Calculated properties

Compound & Symmetry & System & lab value & Functional & Remark & Result \\
\hline
Ga2AlNP2 & I-4m2 & +1.5% uniaxial strain along [001] & - & revPBE0 & - & calculated band gap 2.13 eV \\
ZnCd$_{4}$MgS$_{6}$ & P3m1 & - & - & PET-MAD-S 1.6 (machine-learned potential) & - & lowest optical phonon at the zone centre (negative if imaginary) 27.54 cm⁻¹; mean lattice thermal conductivity at 300 K 7.335 W/(m K); lattice thermal conductivity across the c axis at 300 K 7.771 W/(m K); lattice thermal conductivity along the c axis at 300 K 6.463 W/(m K); mean lattice thermal conductivity at 300 K with a single isotope of each element 7.585 W/(m K) \\
RhNaO$_{2}$ & R3m & - & RhNaO2 (R-3m): band gap 1.8 eV (298 K, UV-vis diffuse reflectance) & DD-r²SCANH & - & calculated smallest direct gap 3.259 eV \\
Hf2PdCu3 & P4mm & - & - & r²SCAN & - & energy of formation -0.33 eV/atom \\
Ag2Sb2O7 & C2/m & - & - & HSE & - & calculated band gap 0.00 eV \\
InCoMn$_{2}$ & F$\bar{4}$3m & - & saturation moment per atom 0.475 μB (polycrystal, 5 K, SQUID) & HSE & not the ground state & net moment 2.62 μB/atom \\
SnBa$_{2}$S$_{3}$ & P$\bar{3}$m1 & - & - & DFT-LDA & - & bulk modulus 55 GPa \\
NbCaP$_{2}$ & R$\bar{3}$m & - & - & GGA-PBEsol & - & lowest optical phonon at the zone centre (negative if imaginary) 156.9 cm⁻¹ \\
Ti2IrAg & P4/mmm & - & - & HSE & - & bulk modulus 187 GPa \\
Sc4Te5Se & C2 & - & - & PET-OMAD-S (machine-learned potential) & - & energy of formation -1.26 eV/atom \\
CaGeTe$_{2}$ & C2/m & - & - & GGA-PBEsol & - & static permittivity 40.7 \\
Sn$_{2}$O$_{3}$ (tin sesquioxide) & C2/m & -1% biaxial strain parallel to (001) & - & rVV10 & - & volume 15.8 Å³/atom \\
SnAs$_{4}$Se$_{7}$ & P$\bar{3}$m1 & - & - & rVV10 & - & energy of formation -0.15 eV/atom \\
Sc$_{3}$O & P6$_{3}$/mcm & - & - & r²SCAN & - & resistivity from phonons at 300 K (in the basal plane) 62.52 μΩ cm; resistivity from phonons at 300 K (along c) 29.10 μΩ cm; electron-phonon coupling constant λ 0.299; electrons' mean free path at 300 K 3.904 nm \\
GeO$_{2}$ (germania) & Pna2$_{1}$ & - & GeO2 (rutile-type, P42/mnm): highest zone-centre phonon 873 cm⁻¹ (300 K, micro-Raman spectroscopy) & HISS & without LO-TO splitting & top optical phonon 1029 cm-1 \\
LiYRhSb & F-43m & - & - & mBEEF & - & energy of formation -0.98 eV/atom \\
Sb$_{2}$O$_{2}$Se & P2$_{1}$/m & - & - & r²SCAN+D4 & - & highest zone-centre vibration of the computed cell 641.6 cm⁻¹ \\
W$_{3}$FeV$_{4}$ & Im$\bar{3}$m & strained +3.6% in shear between [110] and [001] & - & PET-OMAD-S (machine-learned potential) & - & lowest optical phonon at the zone centre (negative if imaginary) 136.2 cm⁻¹ \\
L21 AlRu$_{2}$Ti & - & - & - & PET-OMAD-S (machine-learned potential) & without LO-TO splitting & top optical phonon 329 cm-1 \\
NbRu7 & Fmm2 & - & - & DFT-LDA & - & density of states within about 0.2 eV of the Fermi level 0.874 states/eV per atom \\
PbCs$_{2}$Cl$_{2}$At$_{2}$ & I4/mmm & at p = 6 GPa & - & DFT-LDA & without LO-TO splitting & top optical phonon 237 cm-1 \\
ZnS (zinc sulphide) & P6$_{3}$mc & +1% biaxial strain parallel to (0001) & unstrained ZnS (phase not stated): static permittivity 8.3 (300 K) & GGA-PBEsol & - & static permittivity 9.2 \\
CuZrBa & P4/nmm & - & - & mBEEF & - & volume 27.9 Å³/atom \\
Pd$_{2}$Ti$_{2}$GeSi & R3m & - & - & r²SCAN & - & energy of formation -0.69 eV/atom \\